Computed values

cubic Er2MgSe4 (space group Fd-3m) | r²SCAN+rVV10 | average volume per atom 27 Å³ per atom
C6H4SBr2 (space group P21/c) | r²SCAN+rVV10 | average volume per atom 14 Å³ per atom [lab value: volume 14.62 Å³/atom (173 K, diffraction)]
monoclinic GeS3 (space group P2_1/m) | r²SCAN+rVV10 | average volume per atom 22 Å³ per atom
Cu8Ti15RuO40 (space group P1) | DFT-HSE06 | average volume per atom 11 Å³ per atom
cubic Ge64Y (space group P-43m) | revTPSS | average volume per atom 24 Å³ per atom
hexagonal Mn3N (space group P6_322) | DFT-r2SCAN | average volume per atom 12 Å³ per atom
monoclinic F6SnZr (space group P2/c) | r²SCAN+rVV10 | average volume per atom 13 Å³ per atom [lab value: volume 13.83 Å³/atom (295 K, diffraction)]
cubic HoNbO6Sr2 (space group Fm-3m) | DFT-r2SCAN | average volume per atom 14 Å³ per atom
trigonal Ca7NaO88Ta32 (space group P312) | DFT-r2SCAN | average volume per atom 13 Å³ per atom
alpha-NbPd3 | DFT-r2SCAN | average volume per atom 15 Å³ per atom [lab value: volume 14.90 Å³/atom (diffraction)]
tetragonal La4Ni2Ru (space group I-42d) | DFT-r2SCAN | average volume per atom 25 Å³ per atom
Ag2TeBr6 (space group R-3) | r²SCAN+rVV10 | average volume per atom 29 Å³ per atom